Computed values

compound; space group; system; method; result; experiment
barium magnesium fluoride (BaMgF₄); Cmc2₁, No. 36; -; DFT (r2SCAN); "optical dielectric constant 2.23; frequency of the lowest-lying optic mode at the zone centre 56 cm^-1; ω_max(Γ) with LO–TO splitting 569 cm^-1"; -
CuTaBr₃Cl₃; R3, No. 146; -; r²SCAN+D4; "mass per unit volume 4.40 g/cc; formation energy ΔE_cp relative to the most competing phases 26 meV per atom"; -
Bi₂SnSe₄; R3m, No. 160; -; hybrid DFT (HSE06); computed minimum vertical gap between the valence and conduction bands 0.22 eV; -
Sm₂HgGe₂; P4/mbm, No. 127; -; DFT (r2SCAN); mean atomic volume 23.6 A^3/atom; -
CsGa₂SnGe₃Te₂; Amm2, No. 38; -; r²SCAN, from the Fermi surface; ⟨ω_p⟩ 2.19 eV; -
Ni3Sn; P63/mmc; -; DFT-PBEsol; net magnetic moment μ 0.00 Bohr magnetons per atom; -
TcOsAl₂; P4/nmm, No. 129; -; phonons alone in PBEsol, at 300 K; electron mean free path λ (300 K) 7.2 nm; -
Cs₂PbSe₂; Pm, No. 6; -; r²SCAN with spin-orbit coupling; "r²SCAN single-axis weight of the spin polarisation at the bottom of the conduction band 85 %; CB-edge spin splitting Δ_c from r2SCAN 76 meV; uniaxial share of the spin texture around the valence band maximum, calculated with r2SCAN 93 %; VBM spin splitting (r2SCAN) 11 meV; α_R (CBM, r2SCAN) 1.08 eV Å"; -
RhIrAl2; Fm-3m; -; DFT (r2SCAN); "mass per unit volume 10.88 g/cc; cohesive energy per atom 6.04 eV/atom; Fermi-level density of states 0.293 per eV per atom"; -
La₄AgCd₃; Im3̄m, No. 229; -; DFT (r2SCAN); net magnetic moment μ 0.17 Bohr magnetons per atom; -
ScCo₂B₂; I4/mmm, No. 139; -; phonons alone in r²SCAN, at 300 K; electronic mean free path ℓ at T = 300 K calculated with r²SCAN 9.1 nm; -
protactinium tetrachloride (PaCl₄); I4₁/amd, No. 141; -; r²SCAN+rVV10; E_f -2.29 eV/atom; formation enthalpy -1043.1 kJ/mol, or -2.1622 eV/atom (298 K)
Rb₃TeF; Pm3̄m, No. 221; -; an optimally tuned hybrid (PBE-based); "tuned short-range Hartree–Fock exchange fraction 41.5 %; spread of the Wannier function used for tuning 3.48 Å²"; -
WSb₂O₆; Fmm2, No. 42; -; hybrid DFT (HSE06); computed band gap 3.22 eV; WSb2O6 (P-1): band gap 2.38 eV (nanostructure, UV-vis absorption edge of a suspension)
RuOsO₂Br₄; C2/m, No. 12; -; optB86b-vdW; "mass per unit volume 6.42 g/cc; Fermi-level density of states 0.253 per eV per atom"; -
BaGa₂Br₅Cl; P2₁2₁2₁, No. 19; window: 120 400; r²SCAN+rVV10; "wavenumber of the most intense Raman band in the 120–400 cm⁻¹ region 176 cm^-1; differential Raman cross-section per unit volume of the most intense peak between 120 and 400 cm⁻¹ 441.1 10⁻⁹ per cm and steradian; combined scattering efficiency of all Raman peaks from 120 to 400 cm⁻¹ (longitudinal optical phonons omitted) 906.3 10⁻⁹ per cm and steradian; integrated intensity of the strongest Raman peak between 120 and 400 cm⁻¹ relative to the whole spectrum 34 %; highest Γ-point phonon frequency without LO–TO splitting 328 cm^-1"; -